First-principles data

Task: estimate the rigid-ion Morse (force field) result for trigonal magnesium zinc oxide Mg₂ZnO₃ (space group P3̄m1, #164) ((0001) biaxial strain, ε = +2%).
Answer: wavenumber of the lowest-lying optical phonon at the Brillouin zone centre (negative if imaginary) 146.8 cm^-1

Q: What does r²SCAN give for NiZnSn2 (space group P-3m1) (at 7.5 GPa)?
A: The density of states within about 0.2 eV of the Fermi energy is 0.339 states/eV per atom and the average v_F is 9.758 10⁵ m/s.

Task: estimate the PBE result for orthorhombic cobalt nickel boride CoNi₃B₂ (space group Fmm2, #42) ((001) biaxial strain, ε = +1.5%).
Answer: average volume per atom 9 Å3/atom

Q: What does PBE0@PBE give for monoclinic Y₂Bi₂Se₃Te₃ (space group Cm, #8) ((100)-plane biaxial strain: -4.5%, cell clamped out of plane)?
A: The calculated band-gap energy is 1.9 eV.

Task: estimate the r²SCAN result for monoclinic platinum palladium nickel silicide Pt₂PdNiSi₄ (space group Pm, #6) (remark: doubtful: it includes the strain energy of another functional's geometry).
Answer: ΔH_f -0.6 eV per atom

Q: What does LDA give for Ti2Pd2AlP (space group R3m)?
A: The average volume per atom is 16 Å3/atom.

Task: estimate the r²SCAN result for rhombohedral vanadium tungsten nitride VWN₂ (space group R3̄m, #166) (remark: doubtful).
Answer: density of states within about 0.2 eV of the Fermi energy 0.771 states/eV per atom and average v_F 3.620 10⁵ m/s

Q: What does PBE+U give for Ag2Ti7Mn2O19 (space group C2/m)?
A: The ΔH_f is -2.8 eV per atom.

Task: estimate the r2SCAN+rVV10 result for WVS2Te2 (space group P3m1) (+4.5% biaxial strain in the (0001) plane, other dimensions held).
Answer: calculated band-gap energy 0.0 eV

Q: What does HSE06@PBE give for Ga2Al5BN8 (space group P3m1)?
A: The calculated smallest valence-to-conduction band gap at the same k-point is 4.295 eV.

Q: What does PBE give for rhombohedral potassium scandium oxide KScO₂ (space group R3̄m, #166) ((0001)-plane biaxial strain: +1.6%, cell clamped out of plane)?
A: The wavenumber of the lowest-lying optical phonon at the Brillouin zone centre (negative if imaginary) is 112.8 cm^-1.

Task: estimate the LDA result for monoclinic Rh₂NiCu intermetallic (space group Cm, #8) (ε_[100] = +1.5%, uniaxial).
Answer: average volume per atom 12 Å3/atom

Task: estimate the WC result for a freestanding sheet of GeSb₂Te₄ (biaxial in-plane strain ε = +2%) (remark: doubtful).
Answer: electron affinity 4.7 eV

Task: estimate the SevenNet-l3i5 (machine-learned potential) result for rhombohedral PbMgSSe (space group R3m, #160).
Answer: elastic modulus C44 30.42 GPa, isotropic Poisson ratio (VRH) 0.288, longitudinal sound velocity v_l (polycrystalline) 3.867 km s⁻¹, polycrystalline transverse sound velocity 2.109 km s⁻¹ and Debye characteristic temperature from elastic data 242.6 K

Q: What does PBE give for lonsdaleite (C) (space group P63/mmc) (-0.8% biaxial strain in the (0001) plane)?
A: The out-of-plane strain normal to (0001) is 0.020 %.

Task: estimate the r²SCAN result for trigonal BaCaSb₄O₁₂ (space group P3̄1m, #162) (remark: doubtful: it includes the strain energy of another functional's geometry).
Answer: ΔH_f -2.1 eV per atom

Task: estimate the MACE-MPA-0 (machine-learned potential) result for tetragonal strontium scandium niobium oxide Sr₂ScNbO₆ (space group P4/mmm, #123).
Answer: bulk modulus 146 GPa

Q: What does PBE give for monoclinic niobium tantalum oxide NbTaO₄ (space group P2₁/c, #14) (P = 4 GPa)?
A: The density of states within about 0.4 eV of the Fermi energy is 0.730 states/eV per atom.

Task: estimate the PBE result for a freestanding sheet of SnZrS₂Te₂ (biaxial in-plane strain ε = +0.75%).
Answer: ⟨d_NN⟩ 2.687 angstrom, vertical distance between the top and bottom atoms 3.299 angstrom, shortest S–X distance (X in the first shell) 2.500 angstrom and longest center-to-vertex distance in the S coordination polyhedron 2.819 angstrom

Task: estimate the LDA result for VSn2S3Se3 (space group P3m1) (remark: doubtful: it includes the strain energy of another functional's geometry).
Answer: ΔH_f -0.5 eV per atom

Task: estimate the LDA result for FeZnAsCl (space group Cm) (+2.4% biaxial strain in the (001) plane, other dimensions held).
Answer: largest atomic spin magnetic moment 3.243 Bohr magnetons

Q: What does PBEsol give for monoclinic lithium tantalum niobium oxide Li₂TaNbO₆ (space group C2, #5) ((100) biaxial strain, ε = +0.5%) (remark: doubtful)?
A: The reciprocal of the direction-averaged inverse hole effective mass is 1.450 m_e.

Task: estimate the PBEsol result for CoPtAl5 (space group Cm).
Answer: density of states within about 0.2 eV of the Fermi energy 0.411 states/eV per atom

Task: estimate the LDA result for monoclinic Ga₈Se₅S₃ (space group Cm, #8) (remark: doubtful: it includes the strain energy of another functional's geometry).
Answer: ΔH_f -0.6 eV per atom

Q: What does PET-OMAD-S+D3(BJ) (machine-learned potential) give for PbSiP2 (space group R3m) (at 1 GPa)?
A: The wavenumber of the lowest-lying optical phonon at the Brillouin zone centre (negative if imaginary) is 43.69 cm^-1.

Task: estimate the PET-OMat-S (machine-learned potential) result for orthorhombic magnesium chromium molybdenum oxide Mg₂CrMoO₈ (space group Amm2, #38).
Answer: average volume per atom 13 Å3/atom

Q: What does PET-MAD-S 1.6 (machine-learned potential) give for rhombohedral Hg₂AsI (space group R3m, #160) ((0001) biaxial strain, ε = -0.8%)?
A: The total energy per atom referenced to zero strain is 1.165 meV/atom and the avg. in-plane stress (+ = tension) is -0.671 GPa.

In the lab, unstrained P (Cmce) shows a volume of 19.03 Å³/atom (293 K, diffraction).
Task: estimate the PBE+D4 result for orthorhombic P (space group Cmce, #64) ((010) biaxial strain, ε = +0.8%).
Answer: average volume per atom 18 Å3/atom

Task: estimate the MACE-MPA-0 (machine-learned potential) result for tetragonal barium hafnium tin oxide Ba₃HfSn₂O₉ (space group P4/mmm, #123) (remark: without LO-TO splitting).
Answer: ω_max(Γ) 667 cm^-1

Task: estimate the rigid-ion Morse (force field) result for rhombohedral Mg₂SnGeO₆ (space group R3, #146) ((0001)-plane biaxial strain: +1%, cell clamped out of plane).
Answer: total energy per atom referenced to zero strain 2.965 meV/atom and avg. in-plane stress (+ = tension) 4.342 GPa

Q: What does MACE-MPA-0 (machine-learned potential) give for YScBN3 (space group Imm2)?
A: The ΔH_f is -0.9 eV per atom.

Q: What does PBEsol give for hexagonal cesium vanadium bromide CsVBr₃ (space group P6₃/mmc, #194) ((101̄0) biaxial strain, ε = +1.5%) (remark: not the ground state; without LO-TO splitting)?
A: The ω_max(Γ) is 283 cm^-1.